α-Gd2NCl3, point defect V_Cl^{×} (8-fold site), 24-atom cell by HSE06 (remark: doubtful: the run may have ended in a false, metastable or unconverged electronic or spin state) → computed widest gap near the Fermi level 2.532 eV, computed gap between filled and empty levels 0.000 eV, net spin moment of the cell 56.5 μB
SrAgVO4 (P21/m) by HISS → computed widest gap near the Fermi level 4.822 eV, computed gap between filled and empty levels 4.822 eV
triclinic BiTaO4, point defect Rh_Ta (site 1 of 2), 1 in 4 by HSE06 → computed widest gap near the Fermi level 1.430 eV, computed gap between filled and empty levels 0.861 eV, net spin moment of the cell 2 μB, largest spin moment on one atom 0.763 μB; vs measured: undoped BiTaO4 (P-1): band gap 2.77 eV (powder, UV-visible diffuse reflectance)
wolframite-type MgWO4, point defect Re_Mg, 1 in 4 by PBEsol → computed widest gap near the Fermi level 2.251 eV, computed gap between filled and empty levels 0.000 eV; vs measured: undoped MgWO4 (wolframite, monoclinic, P2/c): band gap 4.06 eV
ScIn4GaN6 (P3) by evGW0@PBEsol → computed widest gap near the Fermi level 1.249 eV, computed gap between filled and empty levels 1.249 eV
Mg2HfTiN4 (P2/m), point defect Ta_Hf, 1 in 4 by HSE06 → computed widest gap near the Fermi level 1.383 eV, computed gap between filled and empty levels 0.000 eV
hexagonal GaTe by sX-LDA → computed widest gap near the Fermi level 0.614 eV, computed gap between filled and empty levels 0.614 eV; vs measured: GaTe (P63/mmc): smallest direct gap 1.45 eV (film, optical transmission)
ZnPS3 (R-3), point defect Se_S, 1 in 24 by r2SCAN+D3(BJ) → computed widest gap near the Fermi level 2.530 eV, computed gap between filled and empty levels 2.530 eV; vs measured: undoped ZnPS3 (C2/m): optical gap 3.4 eV
Ba2LaRuO6 (P-1) by LC-ωPBE (remark: not the ground state) → computed widest gap near the Fermi level 7.708 eV, computed gap between filled and empty levels 7.708 eV, largest spin moment on one atom 1.999 μB; vs measured: ordered moment 1.96 μB (powder, for Ru, neutron diffraction)
ZrI4 (C2/c), point defect V_I^{×} (site 3 of 4), 40-atom cell by LDA → computed widest gap near the Fermi level 1.332 eV, computed gap between filled and empty levels 0.141 eV
LiScTi2O6 (Pmc21), point defect Mg_Li, 1 in 4 by r2SCAN+rVV10 → computed widest gap near the Fermi level 3.586 eV, computed gap between filled and empty levels 0.000 eV
Ga2AlP3 (P3m1), point defect In_Al (site 1 of 2), 1 in 8 by PBEsol → computed widest gap near the Fermi level 1.391 eV, computed gap between filled and empty levels 1.391 eV
chalcopyrite ZnGeAs2, point defect Cr_Ge, 1 in 8 by HSEsol → computed widest gap near the Fermi level 0.441 eV, computed gap between filled and empty levels 0.441 eV, net spin moment of the cell 2 μB, largest spin moment on one atom 3.011 μB; vs measured: undoped ZnGeAs2 (chalcopyrite, I-42d): band gap 1.15 eV (at Γ)
Rb2NaInI4 (P2/m), point defect Te_I (next to 2 In, 1 Na and 3 Rb), 1 in 16 by HSE06 → computed widest gap near the Fermi level 2.242 eV, computed gap between filled and empty levels 0.488 eV, net spin moment of the cell 1 μB, largest spin moment on one atom 0.280 μB
ordered AlP0.5As0.5 (Pca21) by HSE06 → computed widest gap near the Fermi level 1.349 eV, computed gap between filled and empty levels 1.349 eV
CdAt3 (C2), point defect Br_At (site 1 of 4), 1 in 24 by HSE06 → computed widest gap near the Fermi level 2.329 eV, computed gap between filled and empty levels 2.329 eV
Ruddlesden–Popper Sr3Ti2O7 (I4/mmm), Pb substituting for Ti, 1 in 4 by DSH → computed widest gap near the Fermi level 4.617 eV, computed gap between filled and empty levels 4.617 eV; vs measured: undoped Sr3Ti2O7 (I4/mmm): band gap 3.14 eV (powder, UV-visible diffuse reflectance)
KTaO3 (C2/m), point defect Hf_Ta, 1 in 6 by SOGGA11-X (remark: doubtful) → computed widest gap near the Fermi level 4.904 eV; vs measured: undoped KTaO3 (perovskite, Pm-3m): band gap 3.5 eV (approximate)
Cd2HgS3 (P3m1), point defect V_Cd^{×} (site 2 of 2), 24-atom cell by LDA (remark: doubtful: the moment doesn't fit the electron count, so bands are partly filled on this k-mesh) → computed widest gap near the Fermi level 0.313 eV, computed gap between filled and empty levels 0.000 eV
Ba2HfSe4 (P21/m), point defect V_Hf^{×}, 28-atom cell by optB88-vdW → computed widest gap near the Fermi level 1.154 eV, computed gap between filled and empty levels 1.154 eV
Ba3Y2MoO9 (P-3m1) by HSE06 → computed widest gap near the Fermi level 3.174 eV, computed gap between filled and empty levels 3.174 eV
Cu2ZnSiS2Te2 (C2), Se substituting for Te, 1 in 8 by PBEsol → computed widest gap near the Fermi level 0.686 eV, computed gap between filled and empty levels 0.686 eV
NaAgC2 (P4/mmm) by PBEsol → computed widest gap near the Fermi level 0.882 eV, computed gap between filled and empty levels 0.882 eV
Li2MnBr4 (Cmmm) by DSH → computed widest gap near the Fermi level 6.350 eV, computed gap between filled and empty levels 6.350 eV, largest spin moment on one atom 4.753 μB